Calculated properties

HSE06@PBE predicts that the (110) surface of beta-Y2Si2O7 (space group C2/m) (16.1 Å film) has a calculated direct band gap of 5.970 eV.

HSE06@PBE gives GaInSe2 (space group Cm, no. 8) a calculated direct band gap of 1.977 eV.

PBEsol gives the Al2NP (11-20) surface (space group P3m1, no. 156) (7.0 Å film) a calculated direct band gap of 1.466 eV.

HSE06 gives the (100) surface of theta-Al2O3 (space group C2/m) (5.8 Å film) a calculated direct band gap of 5.896 eV. When bulk Al2O3 (α, R-3c) is measured, the band gap is 8.8 eV (300 K).

HSE06@PBE predicts that Tl3AsSe3 (space group R3m) has a calculated direct band gap of 0.718 eV. Experimentally, it has a band gap of 1.3 eV.

PW91 predicts that the BeS2SeZn2 (11-20) surface (space group P3m1, no. 156) (3.7 Å film) has a calculated direct band gap of 3.237 eV.

r2SCAN+rVV10 predicts that the (0001) surface plane of geikielite (magnesium metatitanate) (space group R-3, no. 148) (18.5 Å film) has a calculated direct band gap of 4.035 eV. In experiments on bulk MgTiO3 (geikielite, R-3), the band gap is 3.7 eV.

HSE06@PBE gives the O4SiSn (1 1 0) surface (space group I41/amd, no. 141) (7.0 Å film) a calculated direct band gap of 3.338 eV.

PBE predicts that the (11-20) surface of RbLuOS (space group R3m) (5.5 Å film) has a calculated direct band gap of 1.981 eV.

r2SCAN+D3(BJ) gives the As2Ga2InSb (11-20) surface (space group P3m1, no. 156) (8.5 Å film) a calculated direct band gap of 1.179 eV.

HSE06@PBE gives the tetragonal barium dioxide (1 1 0) surface (10.7 Å film) (remark: doubtful: the cell, or its vacuum, may be too small for this result) a calculated direct band gap of 3.774 eV.

GLLB-SC gives PtS4Sn (space group C2/m, no. 12) a calculated direct band gap of 1.675 eV.

PBE0@PBE gives TlInS2-III (space group P63/mmc) a calculated direct band gap of 2.567 eV. In experiments on TlInS2 (monoclinic layered, C2/c), the smallest direct gap is 2.28 eV (300 K, optical measurements).

PBE gives the (11-20) surface of Ge2SbAuTe5 (space group P3m1) (6.5 Å film) (remark: doubtful: the gap is so narrow that the bands may be crossed or inverted) a calculated direct band gap of 0.059 eV.

PBEsol gives low quartz (silicon dioxide) a calculated direct band gap of 5.918 eV. In experiments on SiO2 (P42/mnm), the optical gap is 8.75 eV (single crystal, 290 K, optical absorption threshold).

r2SCAN+D3(BJ) predicts that NbOI2 (space group C2) has a calculated direct band gap of 1.111 eV.